When Co2TiGa (Fm-3m) is measured, a = 5.844 Å (diffraction). revPBE gives Co2TiGa [Fm-3m] a unit-cell edge length a of 5.870 Å.
Experiment gives Li2SiO3 (Cmc21) a = 9.36, b = 5.395, c = 4.675 Å (diffraction, on the paper's own axes). rev-vdW-DF2 gives Li<sub>2</sub>SiO<sub>3</sub> [No. 36] a unit-cell edge length a of 9.400 Å, a lattice parameter b of 5.389 Å and a unit-cell parameter c of 4.696 Å.
In the lab, Ru4CeSb12 (Im-3) shows a = 9.266 Å (X-ray diffraction). r2SCANh predicts that skutterudite Ru₄CeSb₁₂ has a unit-cell edge length a of 9.297 Å.
In experiments on BaGd2ZnO5 (Pnma), a = 7.157, b = 12.494, c = 5.774 Å (orthorhombic green phase (BaY2CuO5 type), (Pbnm setting, x-ray powder Rietveld refinement, on the paper's own axes). revPBE predicts that BaGd<sub>2</sub>ZnO<sub>5</sub> [No. 62] has a unit-cell edge length a of 12.639 Å, a lattice parameter b of 5.846 Å and a unit-cell parameter c of 7.285 Å.